- Bi-I, (0001)-oriented surface, 11.6 Å film: PBEsol+SOC (remark: doubtful: it includes the strain energy of another functional's geometry) surface energy γ 0.3 J/m^2 [lab value: Bi (phase not stated): mean surface energy = 0.55 J/m² (523 K, approximate value)]
- CuAu-ordered GaAs0.5P0.5 (space group P-4m2): PBE ω_max(Γ) of the simulation cell 331.5 cm⁻¹, enthalpy of mixing ΔH_mix from the F-43m end members GaAs and GaP 9.506 meV atom⁻¹
- In2Sb2TeSe5, nanosheet: HSE06 (remark: doubtful) ionization potential 6.0 eV
- demicheleite-(Cl) (BiSCl): HSE06@PBE calculated widest band gap in the vicinity of the Fermi level 2.426 eV, calculated energy gap between occupied and unoccupied states 2.426 eV [lab value: band gap = 1.9 eV (powder)]
- ZrGe2 (space group Cmcm), (010) surface, 22.3 Å film: PBEsol WF 4.3 eV
- rock salt InN: PBE (remark: doubtful) longitudinal sound speed in the polycrystalline material 5.799 km s⁻¹, speed of sound (shear waves, polycrystal) 3.287 km s⁻¹, θ_D^el 463.0 K [lab value: InN (P63mc): Debye temperature = 660 K (calorimetric, fit over narrow temperature range, heat capacity Debye fit)]
- ordered Ga0.5Al0.5N (space group P3m1), (11-20)-oriented surface, 9.4 Å film: PBE (remark: doubtful: the cell isn't fully relaxed) ionization potential 5.8 eV
- ordered Ga0.5Al0.5P (space group P3m1): PBEsol average electron effective mass 0.27 m_0
- InGaZnO4 (space group R3m), (11-20)-oriented surface, 8.2 Å film: r²SCAN conduction band minimum below the vacuum level 4.3 eV
- NiZnSn2, (10-10)-cut slab, about 7 Å thick, with Al for the outermost Sn: PBEsol mean distance to the closest neighbouring atom 2.444 angstrom, distance between the outermost atomic planes 4.502 angstrom, d_NN between a substituted site and the rest of the film 2.376 angstrom
- WTiO4 (space group P2/c), (001)-oriented surface, 4.9 Å film: PBE surface energy γ 0.7 J/m^2
- TiSi (space group Cmmm), Zr_Ti center, 1 in 16: BLYP (remark: doubtful: it includes the strain energy of another functional's geometry) substitution energy E_sub 0.0 eV
- VAlBi (space group P3112), (0001) surface, 12.1 Å film: vdW-DF-cx (remark: doubtful) density of states within about 0.2 eV of the Fermi energy 0.697 states/eV per atom, DOS spin polarization near E_F -14.45 %, largest local magnetic moment (spin contribution) 1.755 μ_B
- ordered Mg0.25Zn0.75O (space group P3m1), Bi_Mg center, 1 in 4: r²SCAN lattice constant a 3.303 angstrom, c 10.52 angstrom, mean dopant–neighbour distance over the 4 closest atoms 2.226 angstrom, relative change in mean atomic volume 4.772 %
- W3ReO12 (space group P4/mmm), N substituting for O (site 2 of 5), 1 in 24: PBE (remark: doubtful: the average over energy may be far from the value at the Fermi level itself, and can even change the other way) density of states within about 0.4 eV of the Fermi energy 0.146 states/eV per atom
- AuCuAl4 (space group I422), (100)-oriented surface, 12.3 Å film: PBE+D3 density of states within about 0.2 eV of the Fermi energy 0.371 states/eV per atom
- Cs3HF2 (space group Immm), (001)-oriented surface, 19.2 Å film: HSE06@PBE ionization potential 3.6 eV
- CaNi2Si (space group P63/mmc), (10-10)-oriented surface, 3.4 Å film: PBEsol (remark: doubtful: the k-mesh, or the interpolation on it, may be too coarse) density of states within about 0.2 eV of the Fermi energy 0.758 states/eV per atom
- Ba2TiO4 (space group I4/mmm), (001)-oriented surface, 13.5 Å film: HSE06 calculated lowest direct bandgap 3.266 eV
- TiAu2 (space group I4/mmm), (100)-oriented surface, 6.8 Å film: PBEsol magnetic moment per atom 0.2 μB per atom
- KTiPBr (space group R3m): PBEsol E_form -0.9 eV atom⁻¹
- Ba2ZrTiO6 (space group Fm-3m), N_O center, 1 in 24: PBEsol total magnetization of the cell 1 μ_B, largest local magnetic moment (spin contribution) 0.485 μ_B
- TaN (space group P63/mmc): PBEsol volume 11 Å^3/atom [lab value: volume = 9.89 Å³/atom (diffraction)]
- HfO2, (001) film, about 10 Å thick, with S for the outermost O: HSE06@PBE ionization potential 7.6 eV